| compound | symmetry | system | measured | method | remark | result |
|---|---|---|---|---|---|---|
| ZrSnTe4 | P2/m | - | - | LDA | - | atomic volume 30 Å³/atom |
| Hf2SSe2Te | P3m1 | under 0.5 GPa | - | PBE+D3(BJ) | - | electronic DOS in a window of about ±0.2 eV centered on the Fermi energy 0.200 states/eV per atom |
| Li2WO3 | C2/c | - | - | r2SCAN | - | electronic DOS in a window of about ±0.4 eV centered on the Fermi energy 0.174 states/eV per atom |
| MoSeTe | P63mc | +0.5% biaxial strain in the (0001) plane | - | PBE+D3(BJ) | doubtful | direction-averaged optical dielectric constant 16.56; mean long-wavelength refractive index 4.069 |
| SrC2N2Se2 | C2/c | - | - | PBE+D3(BJ) | doubtful | hole effective mass m_h* harmonically averaged over directions 1.843 m_0 |
| GdGaO3 | R-3c | - | - | SevenNet-0 (machine-learned potential) | - | atomic volume 12 Å³/atom |
| Gd2Rh3Al9 | Cmcm | - | - | PBE+U | - | ΔH_f -0.8 eV per atom |
| MgS2 | R-3m | started as C2/m | - | PBE+D3(BJ) | - | ΔH_f -0.9 eV per atom |
| Pb2SSe | P4/nmm | - | PbS0.5Se0.5 (alloy, Fm-3m): band gap 0.33 eV (300 K) | rVV10 | - | calculated direct gap E_g,dir 0.357 eV |
| AgIn | P3m1 | +1.6% uniaxial strain along [0001] | - | SCAN | - | mean Fermi speed 9.784 10⁵ m/s; energy difference ΔE with respect to the unstrained lattice 0.835 meV atom⁻¹; uniaxial stress (tension positive) 0.559 GPa |
| In2SbF | - | sheet | - | RPBE | doubtful | hole effective mass m_h* harmonically averaged over directions 0.088 m_0 |
| Zr5SiN8 | F-43m | - | - | PBEsol | - | atomic volume 13 Å³/atom |